Computed values

DFT (PBEsol) run on BeGeCTe in I2₁2₁2₁, under biaxial strain of +1.5% in the (010) plane finished: unit cell dimension a = 4.981 angstrom, lattice constant b = 4.883 angstrom, c lattice constant = 11.05 angstrom, calculated density = 5.469 g/cm3, mean nearest-neighbour distance = 2.081 angstrom, smallest first-neighbour distance of tellurium = 2.564 angstrom
HSE06 hybrid DFT run on ordered BiSbSe₁.₅Te₁.₅ in Pm, under biaxial strain of -1.5% in the (001) plane finished: calculated smallest direct gap = 0.523 eV
DFT (PBEsol) run on CuAu-ordered AgInSe₂ in P4̄m2, under biaxial strain of -1.5% in the (110) plane finished: lowest zone-centre optic mode frequency (negative when imaginary) = 28.01 cm-1
PBE+D3 run on SbSBr in Pnma, under biaxial strain of -2% in the (010) plane finished: orientationally averaged effective hole mass (harmonic average) = 0.610 m0
PET-MAD-S 1.6 (machine-learned potential) run on γ-CuCl, initial space group R3m finished: average volume per atom = 19.1 Å³/atom [experimental value: volume = 19.90 Å³/atom (diffraction)]
r2SCAN meta-GGA run on Sr₃ZrTi₂O₉ in P4/mmm, biaxially strained by +2% in the (110) plane, cell otherwise fixed (remark: doubtful) finished: orientationally averaged effective hole mass (harmonic average) = 1.776 m0
HSE06 hybrid DFT run on alpha-MnTe, biaxially strained by +2.4% in the (0001) plane, cell otherwise fixed finished: magnetic moment per atom = 0.00 Bohr magnetons per atom
r2SCAN meta-GGA run on Mn6IrPt in P-6m2, +1% biaxial strain in the (0001) plane (remark: doubtful: it includes the strain energy of another functional's geometry) finished: strain energy = 10.24 meV/atom
PBE+SOC run on Li₄BaSe₂I₂ in P4/mmm (remark: doubtful: it includes the strain energy of another functional's geometry) finished: enthalpy of formation = -1.36 eV per atom
mBJ run on Zn₃InGaO₆ in R3m finished: calculated E_gap = 2.76 eV [experimental value: Zn3InGaO6 (amorphous): optical gap = 2.95 eV (298 K, nominal target composition, film Zn content differs, Tauc plot)]
DFT (PBEsol) run on In₃Sn in I4/mmm finished: average volume per atom = 25.9 Å³/atom
HSE06@PBE run on ordered Ga₀.₅Al₀.₅As in Cm finished: calculated E_gap = 1.65 eV
rev-vdW-DF2 run on h-BN in P6₃/mmc, biaxially strained by +3% in the (0001) plane, cell otherwise fixed finished: strain energy = 49.79 meV/atom, mean biaxial stress (tension positive) = 28.11 GPa
GFN1-xTB (tight binding) run on Bi₃SbTe₆ in Cm, under biaxial strain of +2% in the (100) plane finished: average volume per atom = 30.6 Å³/atom
Tersoff (force field) run on GeSi2 in P-3m1, -2.4% uniaxial strain along [1-100] finished: average volume per atom = 20.6 Å³/atom
SevenNet-0 (machine-learned potential) run on CaZn₂O₃ in P3m1 finished: average volume per atom = 14.2 Å³/atom